Simulation summary

When montroydite (HgO) (Pnma) is calculated with HSE06+D3(BJ), the theoretical E_gap is 2.16 eV. As measured, it has a band gap of 2.2 eV (at an unstated temperature).
We ran GW (G₀W₀@PBE) on TiSi3C4 (P-4m2) and found that its theoretical E_gap is 1.52 eV.
When zinc-blende BeS (F-43m) ((111) in-plane biaxial strain of -1.5%) is calculated with GW (G₀W₀@r2SCAN), the theoretical lowest direct band-gap energy E_dir is 7.285 eV.
We ran r²SCAN on MoNi (P21/m) and found that its enthalpy of formation is 0.00 eV/atom.
We ran revM06 on LiGaC (F-43m) (lattice fixed to that of LiAlC) and found that its theoretical lowest direct band-gap energy E_dir is 4.851 eV.
When Ta2CTe2 (R-3m) is calculated with rVV10, the enthalpy of formation is -0.40 eV/atom.
We ran HSE on IrAl₃ (P2/c) (lattice fixed to that of AgAl₃) (remark: doubtful: differences from other cells or methods may come from unequal k-meshes, smearings or other settings) and found that its density of states within about 0.2 eV of the Fermi energy is 0.320 states/eV per atom.
We ran EAM (force field) on MgTi₂Cu₃ (P4/mmm) (remark: doubtful: it relaxed to a cell whose proportions differ from the given one's by over 8%) and found that its volume is 15.9 Å³/atom.